First-principles data

1. trigonal Se in P3121: PBEsol (remark: doubtful: it relaxed to a cell whose proportions differ from the given one's by over 8%) c33 103.2 GPa, c44 38.29 GPa, ν_VRH 0.224, isotropic aggregate V_P 3.188 km s⁻¹, isotropic aggregate V_S 1.902 km s⁻¹, θ_D^el 217.2 K; vs lab value: C33 = 76.1 GPa (trigonal, single crystal, 298 K), C44 = 14.9 GPa (hexagonal, single crystal, 300 K), Poisson's ratio = 0.27 (trigonal, isotropic value calculated from elastic data), longitudinal speed of sound = 3.35 km/s (293 K), Debye temperature = 150 K (hexagonal, determined at low temperature); Se (amorphous): transverse speed of sound = 0.96 km/s (290 K)
2. Zn2SSe in P3m1, P3m1 order with 12% unlike pairs: PBE E_f -0.74 eV per atom
3. Sn₃SSe₅, freestanding sheet, biaxial in-plane strain ε = +2%: revPBE (remark: doubtful) electron effective mass 0.36 m0
4. galena (lead sulfide) in Fm3̄m, biaxial ε_∥ = +1.5%, (001) plane: PET-OMat-S (machine-learned potential) E_strain 4.612 meV atom⁻¹, mean in-plane normal stress in the tension-positive convention 1.754 GPa
5. ZrTiC₂ in P4/mmm: r2SCAN DOS within ~0.2 eV of E_F 0.130 states/eV per atom
6. GdNi5 in P6/mmm, +3% uniaxial strain along [11-20], other dimensions held: LDA+U DOS within ~0.2 eV of E_F 1.160 states/eV per atom, spin polarization P close to the Fermi level 19.12 %, highest spin moment of any atom 6.939 Bohr magnetons
7. B8 barium oxide, biaxial ε_∥ = -1%, (0001) plane: r2SCAN static dielectric constant ε_0 22.1; vs lab value: unstrained BaO (Fm-3m): static permittivity = 34 (298 K)
8. HfSnSe4, sheet: LDA theoretical E_gap 0.00 eV
9. Li2TaSbO6 in R3: PBEsol K_0 135 GPa
10. Cu2GaAlO4 in P-3m1, +3.6% biaxial strain in the (10-10) plane, other dimensions held: B3LYP theoretical E_gap 2.85 eV; vs lab value: unstrained CuAl0.5Ga0.5O2 (alloy, R-3m): band gap = 2.84 eV (optical absorption)
11. B2 YZn in Pm3̄m, biaxial ε_∥ = -2%, (111) plane: PET-MAD-S 1.6 (machine-learned potential) softest optical mode frequency at q = 0 (negative if unstable) 135.2 cm⁻¹
12. TaNb₃VN₅ in Cm: PBE (remark: doubtful: it includes the strain energy of another functional's geometry) E_f -1.18 eV per atom
13. GeSb2Se4, sheet: LDA softest optical mode frequency at q = 0 (negative if unstable) 40.30 cm⁻¹
14. InGaTe₂, freestanding sheet: PBE electron affinity 4.25 eV
15. In₆MoO₁₂ in R3̄: HSE06@PBE theoretical E_gap 3.67 eV
16. In₂GaAlN₄ in P3m1, pressurized to 3 GPa: WC volume 12.9 A^3/atom